Calculated properties

| formula | space group | functional | result | experimental value |
|---|---|---|---|---|
| AlTe | P63/mmc | r²SCAN | electronic permittivity by r2SCAN 7.05 | - |
| L12 FePt3 | Pm-3m | r²SCAN | largest atomic moment 3.61 μB; magnetisation 0.00 T; size of the spin polarisation at Fermi level 0.00 %; lead of parallel spins over the best other order -36 meV per magnetic atom | ordered moment 3.3 μB (for Fe); Fe0.25Pt0.75 (alloy, Fm-3m): saturation moment per atom 0.94 μB (4.2 K, magnetization) |
| protoenstatite (MgSiO3) | - | r²SCAN | energy of formation -3.06 eV/atom | formation enthalpy -3086.2 kJ/mol for Mg2Si2O6 (protoenstatite, 298 K) |
| CdSbS2Br | C2/m | AMSET (on HSE06's bands) | mobility of electrons in the photodiode 25.3 cm²/(V s); mobility of holes in the photodiode 4.7 cm²/(V s) | - |